BaCaSn2Zn2 (P-3m1), (11-20) facet, 7.0-Å-thick slab; PBEsol; work function Φ 3.77 eV
N3RhSr3 (P6_3/m), Ga substitutional on Rh, 1 out of 4; PBEsol; energy of substitution -0.88 eV
Ni7Pd3 (C2/m); HSE06; computed Eg 0.00 eV
Cd3Se2Te2Zn (Pmm2), neutral Cd-on-Te antisite (next to 4 Cd), 32-atom cell, chemical potentials of the pure elements; r2SCAN; E_form 2.67 eV
CCo2 (Pnnm), (110) facet, 6.1-Å-thick slab; PBEsol; surface formation energy 2.54 J/m²
BaAu2AgGa (I-4m2); r2SCAN; computed Eg 0.00 eV
SiSn (Pmna), Al substitutional on Sn, 1 out of 16; MS-B86bl (remark: doubtful: it includes the strain energy of another functional's geometry); energy of substitution -0.26 eV
Ba3LaTe4 (Cmmm), Ca substituting for Ba (site 1 of 2), 1 in 12; PBEsol; energy of substitution 0.82 eV
Ge2Si5Sn (I-42m), neutral Si-on-Ge antisite, 32-atom cell, chemical potentials of the pure elements; HSE06 (remark: doubtful: it includes the strain energy of another functional's geometry); E_form 0.00 eV
CN3Ti3V (R3m), P substitutional on N (site 2 of 3), 1 out of 12; r2SCAN-L; electronic density of states near the Fermi level (within about 0.4 eV) 0.416 states/eV per atom
F6IrK (R-3m), (11-20) facet, 3.8-Å-thick slab; r2SCAN+SOC; net spin moment 0.20 μ_B/atom
Cl3CrRb (P-1), neutral Cr monovacancy (4-fold site), 30-atom cell, chemical potentials of the pure elements; HSE06 (remark: not the ground state); E_form 1.74 eV
Ca2Ga2O5 (Ima2), Cd substitutional on Ga (4-fold site), 25% Cd doping; PBE0-1/3 (remark: doubtful: the run may have ended in a false, metastable or unconverged electronic or spin state); computed max. energy gap near EF 3.300 eV; computed energy of the lowest unoccupied state relative to the highest occupied state 0.000 eV
CdCuMgO6Zn3 (P3); r2SCAN+D3(BJ); formation energy from the elements -1.54 eV/atom
zinc-blende InP (F-43m), Re substituting for In, 1 in 16; MS1 (remark: doubtful); computed max. energy gap near EF 0.628 eV [experimental value: InP (F-43m): band gap = 1.3 eV (p-type)]
Cd2EuSb2 (P-3m1), (0001) facet, 14.9-Å-thick slab; MS-B86bl; net spin moment 1.40 μ_B/atom
Cd3SSeTe (Cc); PET-OMat-S (machine-learned potential); formation energy from the elements -0.56 eV/atom
MgYRh (P31m); optB86b-vdW; electronic density of states near the Fermi level (within about 0.4 eV) 0.555 states/eV per atom
Ag4Au4Li3 (Cm); PBEsol; mean atomic volume 15.9 Å³ per atom
LiO (P4_2/mnm), neutral Li monovacancy, supercell of 32 atoms; AM05; net spin magnetic moment per cell 0.999 Bohr magnetons; maximum site-projected spin moment 0.223 Bohr magnetons
Mg3S7Zn4 (Cm), neutral Zn monovacancy (site 3 of 4), 42-atom cell, chemical potentials of the pure elements; mBEEF (remark: doubtful: it includes the strain energy of another functional's geometry); E_form 4.83 eV
wurtzite-stannite Cu2ZnGeS4 (Pmn21), B substituting for Ge, 1 in 4; PBEsol; energy of substitution 0.20 eV
Ni5Sc (P6/mmm), Mn substitutional on Ni (6-fold site), 10% Mn doping; LDA; electronic density of states near the Fermi level (within about 0.4 eV) 1.104 states/eV per atom; spin polarization around the Fermi energy -6.88 %; net spin magnetic moment per cell 3.543 Bohr magnetons; maximum site-projected spin moment 2.347 Bohr magnetons
MgO8P2Sn (C2/m); BEEF-vdW; computed max. energy gap near EF 3.203 eV; computed energy of the lowest unoccupied state relative to the highest occupied state 3.203 eV
Ba2AuS2Br (R-3m); B3PW91; computed Eg 3.88 eV
fergusonite O4TaY (C2/c), Te substitutional on Ta, 1 out of 4; HSE06 (remark: doubtful); computed max. energy gap near EF 2.263 eV [experimental value: undoped O4TaY (C2/c): band gap = 5.0 eV (transmittance)]
CdSe4TeZn4 (Imm2), (010) facet, 8.2-Å-thick slab; HSE06; EA 3.59 eV
CuPd9Zn2 (P4/mmm), Ga substitutional on Zn, 1 out of 8; HSE06; electronic density of states near the Fermi level (within about 0.4 eV) 0.627 states/eV per atom
Cd2S3Te3Zn4 (P3m1), Ag substitutional on Cd (next to 3 S and 1 Te), 1 out of 8; r2SCAN+rVV10 (remark: doubtful); net spin magnetic moment per cell 0.466 Bohr magnetons; maximum site-projected spin moment 0.072 Bohr magnetons
orthorhombic CsPbCl3 (Pnma); AM05; computed Eg 3.29 eV
BiPt2Sn (P-6m2); SevenNet-l3i5 (machine-learned potential) (remark: without LO-TO splitting); top zone-centre optical mode 146 cm-1
CsPdRbSe2 (C2/m); HSEsol; CBM effective mass 0.71 m0